Simulation summary

HSE06@PBE predicts that Sb$_{\mathrm{Si}}$ in GeSiN$_{2}$O (space group Cm) (on 1 of 6 sublattice sites) has a calculated E$_{LUMO}$ − E$_{HOMO}$ of 1.425 eV, a total magnetization of the cell of 1 μ_B and a maximum local spin moment of 0.191 μ_B.
DFT-PBEsol gives a B1 MgS(110) slab (film thickness 9.2 Å) a calculated bandgap energy of 1.42 eV.
HSE06@PBE predicts that KTaO$_{3}$ (space group Pm$\bar{3}$m) (remark: doubtful: the result may have an error that comes from the set-up or the analysis) has a calculated bandgap energy of 3.96 eV. In the lab, it shows a band gap of 3.6 eV (powder, diffuse reflectance absorption spectroscopy).
AM05 gives TcNi (space group P4/mmm) a calculated bandgap energy of 0.00 eV.
PET-MAD-S 1.6 (machine-learned potential) predicts that Zn2Cd4Se3Te3 (space group Cm) has a volume of 29.7 A^3/atom.
DFT-PBEsol gives a Cd$_{3}$SeS$_{2}$(110) slab (space group Cmc2$_{1}$) (film thickness 18.8 Å) a surface energy of 0.36 J m⁻².
MACE-MPA-0 (machine-learned potential) gives In$_{\mathrm{Ge}}$ (site 1 of 2) in HfGe$_{2}$SiO$_{8}$ (space group Pmmm) (on 1 of 6 sublattice sites) a substitution energy of 1.44 eV.
DFT (r2SCAN) gives an AlB$_{3}$N$_{2}$P$_{2}$(010) slab (space group Cm) (film thickness 4.6 Å) a conduction band minimum below the vacuum level of 4.80 eV.